Simulation summary

Q: What does DFT (PBEsol) give for the indium aluminum oxide InAlO₃ (space group P6₃/mmc) (at 1.5 GPa)?
A: The lowest zone-centre optic mode frequency (negative when imaginary) is 91.48 1/cm, the average ε_∞ is 3.935, the isotropically averaged refractive index n(λ → ∞) is 1.984 and the birefringence (n_e − n_o) is -0.051.

Task: estimate the DFT (PBE) result for SrIr2 (space group Fd-3m) (-3.6% uniaxial strain along [111], other dimensions held).
Answer: average nearest-neighbour interatomic distance 2.826 Å, min. Sr–1NN distance 3.129 Å and longest center-to-vertex distance in the Sr coordination polyhedron 3.345 Å

Q: What does DFT (PBEsol) give for In2AsSb (space group Pmn21)?
A: The lowest zone-centre optic mode frequency (negative when imaginary) is 35.56 1/cm.

Q: What does DFT (PBE) give for Mg₂AsBr (space group R3m) (at 2 GPa)?
A: The cell volume per atom is 28 Å³ per atom.

Q: What does CHGNet 0.3.0 (machine-learned potential) give for CLLC (space group P4/mmm) (P4/mmm order with 33% unlike pairs)?
A: The energy per atom referenced to the Fm3̄m atomic arrangement is 65.06 meV/atom.

Task: estimate the DFT (PBE) result for intermetallic VZn₃ (space group Pm3̄m) (-1.5% biaxial strain in the (001) plane).
Answer: cell volume per atom 14 Å³ per atom
Experimentally, unstrained VZn3 (Pm-3m) has a volume of 14.24 Å³/atom (diffraction).

Task: estimate the PET-MAD-S 1.6 (machine-learned potential) result for LuSc2AlN4 (space group I-4m2).
Answer: lowest zone-centre optic mode frequency (negative when imaginary) -155.4 1/cm

Task: estimate the DFT (PBEsol) result for intermetallic EuBi₃ (space group P4/mmm) (-1.5% biaxial strain in the (001) plane) (remark: doubtful: the k-mesh, or the interpolation on it, may be too coarse).
Answer: E_strain 1.650 meV/atom and average of the two in-plane principal stresses (tension taken as positive) -0.723 GPa

Task: estimate the DFT (PBE) result for intermetallic CuIn (space group P4/mmm).
Answer: average DOS within approximately ±0.2 eV of the Fermi level 0.365 states/eV per atom and average Fermi velocity 11.16 10⁵ m/s

Task: estimate the PET-OMat-S+D3(BJ) (machine-learned potential) result for Mo₂SSe₂Te (space group Pm) (-3% uniaxial strain along [010]).
Answer: E_strain 9.386 meV/atom and uniaxial normal stress (compression negative) -5.152 GPa

Q: What does DFT (PBEsol) give for the lutetium chromium germanide LuCrGe₂ (space group Cmcm)?
A: The mass per unit volume is 8.406 g/cm3, the average nearest-neighbour interatomic distance is 2.470 Å, the unit cell dimension a is 4.128 Å, the b-axis lattice constant is 15.51 Å, the c is 4.594 Å and the mean bond length between the Lu site and its 15 nearest neighbours is 3.262 Å.

Task: estimate the DFT-LDA result for TiMo₃CN₃ (space group P3m1).
Answer: average DOS within approximately ±0.2 eV of the Fermi level 0.303 states/eV per atom

Task: estimate the DFT (PBEsol) result for Co (space group Fm-3m) (started as fcc).
Answer: cell volume per atom 10 Å³ per atom
Measurements on it find a volume of 11.17 Å³/atom (diffraction).

Task: estimate the DFT (PBE) result for the tantalum niobium oxide TaNbO₅ (space group Pmn2₁).
Answer: cell volume per atom 14 Å³ per atom

Q: What does B3LYP give for K5LiS3 (space group P-62m)?
A: The calculated band gap is 2.9 eV.

Q: What does DFT-LDA give for VSSe (space group P6̄m2) (spins ferromagnetic)?
A: The net spin moment is 0.1 μ_B/atom.

Q: What does MS2 give for delta-iron(II) selenide?
A: The calculated band gap is 0.0 eV.

Task: estimate the Vashishta (force field) result for silica (space group P6₄22) (+1.2% uniaxial strain along [1-100]).
Answer: cell volume per atom 13 Å³ per atom
As measured, unstrained SiO2 (P6222) has a volume of 13.23 Å³/atom (diffraction).

Q: What does r2SCAN meta-GGA give for low-temperature monoclinic barium bismuthate (space group P2₁/c)?
A: The calculated min. direct gap is 1.250 eV.

Q: What does DFT (PBE) give for tetragonal PTO (+1.2% uniaxial strain along [100])?
A: The static relative permittivity is 35.
When unstrained PbTiO3 (tetragonal perovskite, P4mm) is measured, the static permittivity is 200 (298 K).

Task: estimate the DFT (PBE) result for Ga₃AsSb₂ (space group P3m1) (+2.4% uniaxial strain along [1-100]).
Answer: average DOS within approximately ±0.2 eV of the Fermi level 0.031 states/eV per atom

Task: estimate the PET-MAD-S 1.6 (machine-learned potential) result for SiGe (space group R3̄m) (+2% uniaxial strain along [11-20]).
Answer: cell volume per atom 22 Å³ per atom

Task: estimate the DFT (PBE) result for the chromium iron oxide CrFeO₃ (space group R32) (+1.5% biaxial strain in the (11-20) plane).
Answer: max. atomic spin moment m_s 3.477 μB, E_strain 4.128 meV/atom and average of the two in-plane principal stresses (tension taken as positive) 4.539 GPa

Q: What does SevenNet-0+D3(BJ) (machine-learned potential) give for HfSn3S3Se5 (space group Pm) (-2.25% biaxial strain in the (001) plane)?
A: The cell volume per atom is 24 Å³ per atom.